First-principles data

r2SCAN meta-GGA predicts that SnGeSe2 in P4/mmm has a volume of 24.8 Å³ per atom.
CHGNet 0.3.0 (machine-learned potential) gives monoclinic ordered Sb₃Te₀.₅Se₁.₅ in Pm, monoclinic a volume of 30.9 Å³ per atom.
r2SCAN meta-GGA predicts that mitrofanovite Pt₃Te₄ in R-3m, rhombohedral (at 0.5 gigapascals) has a volume of 24.1 Å³ per atom. Measurements on Pt3Te4 (R-3m) at ambient pressure find a volume of 23.21 Å³/atom (diffraction).
PET-OMat-S (machine-learned potential) predicts that hcp Ni in P63/mmc has a volume of 10.8 Å³ per atom. In experiments on Ni (Fm-3m), the volume is 10.94 Å³/atom (diffraction).
GGA-PBEsol gives tetragonal HgHF in P4/nmm, tetragonal a volume of 12.0 Å³ per atom.
PET-OMAD-S (machine-learned potential) predicts that hexagonal Sc₂NbB₆ in P6/mmm, hexagonal has a volume of 9.4 Å³ per atom.
MACE-MPA-0 (machine-learned potential) predicts that SbAlBP3 in Imm2 (remark: doubtful: it relaxed to a cell whose proportions differ from the given one's by over 8%) has a volume of 20.3 Å³ per atom.
r2SCAN meta-GGA predicts that trigonal ordered Sn₁.₂₅Si₀.₇₅Pb in P3m1, trigonal has a volume of 33.1 Å³ per atom.
TM gives hexagonal CaCuOS in P6₃mc, hexagonal a volume of 16.3 Å³ per atom.
rSCAN gives L10 CoPt in P4/mmm, tetragonal (+4.5% (001) biaxial strain) a volume of 13.9 Å³ per atom. Experiment gives unstrained CoPt (P4/mmm) a volume of 13.34 Å³/atom (diffraction).
HSE06 hybrid DFT predicts that Mg5Zn2Se3Te4 in R3m has a volume of 29.1 Å³ per atom.
GGA-PBEsol gives trigonal Hg₃ZnS₂Te₂ in P3m1, trigonal (-2.4% (0001) biaxial strain) a volume of 27.4 Å³ per atom.
HSE06 hybrid DFT predicts that hexagonal CaCuAs in P-6m2, hexagonal has a volume of 20.5 Å³ per atom.
r2SCAN meta-GGA gives tetragonal Zr₈C₄S in P-4m2, tetragonal a volume of 17.0 Å³ per atom.
PET-OMAD-S (machine-learned potential) gives monoclinic AlAsS₂ in P2/c, monoclinic (at 3 gigapascals) a volume of 18.4 Å³ per atom.
OFR2 gives cubic InAuSb in F-43m, cubic a volume of 24.7 Å³ per atom.
HSE06+D3 gives monoclinic InGaTeS in Pm, monoclinic (ordered Pm structure with 100% unlike-atom pairs) a volume of 28.9 Å³ per atom.
MACE-MPA-0 (machine-learned potential) predicts that La2Cu2AlInGa4 in Pmm2 (-1.5% biaxial strain in the (100) plane) has a volume of 19.9 Å³ per atom.
r2SCAN meta-GGA gives orthorhombic ZrPt₂ in Immm, orthorhombic a volume of 17.5 Å³ per atom.
r2SCAN+D3(BJ)-ATM predicts that rhombohedral MgVO₃ in R-3, rhombohedral (spin-paired calculation) has a volume of 9.7 Å³ per atom. As measured, MgVO3 (Cmmm) has a volume of 13.88 Å³/atom (diffraction).
BEEF-vdW gives tetragonal EuAg₂Ga₂ in I4/mmm, tetragonal a volume of 22.3 Å³ per atom.
GGA-PBEsol gives tetragonal TiNi₆As in P4/mmm, tetragonal a volume of 11.2 Å³ per atom.
SevenNet-0 (machine-learned potential) gives tetragonal CaAg₂Si₂ in I4/mmm, tetragonal (+2.4% (100) biaxial strain) a volume of 20.0 Å³ per atom.
r2SCAN meta-GGA gives SrPtAu4 in P-6m2 a volume of 21.0 Å³ per atom.
GGA-PBEsol predicts that rhombohedral CoTiCl₆ in R-3, rhombohedral has a volume of 20.5 Å³ per atom.
GGA-PBEsol predicts that scheelite-type lutetium vanadate ([110] axis strained uniaxially by +2%) has a volume of 11.3 Å³ per atom. As measured, unstrained LuVO4 (I41/amd) has a volume of 12.80 Å³/atom (298 K, diffraction).
r2SCAN meta-GGA gives rhombohedral SrBiFeNbO₆ in R3, rhombohedral (-0.75% (0001) biaxial strain) a volume of 13.1 Å³ per atom.
PET-OMat-S (machine-learned potential) predicts that W2RuCo3 in R-3m has a volume of 12.8 Å³ per atom.
GGA-PBEsol predicts that Lu4FeMg3 in P4/mmm has a volume of 22.8 Å³ per atom.
GGA-PBEsol predicts that trigonal V₂TiSi₂C₅ in P3m1, trigonal (-0.5% (0001) biaxial strain) has a volume of 11.1 Å³ per atom.
PET-OMat-S (machine-learned potential) predicts that orthorhombic RhCu₂Al₄ in Cmmm, orthorhombic (-2% (001) biaxial strain) has a volume of 14.2 Å³ per atom.
GGA-PBEsol predicts that orthorhombic TlAlO₂ in Ima2, orthorhombic has a volume of 14.8 Å³ per atom. In the lab, TlAlO2 (R-3m) shows a volume of 14.90 Å³/atom (diffraction).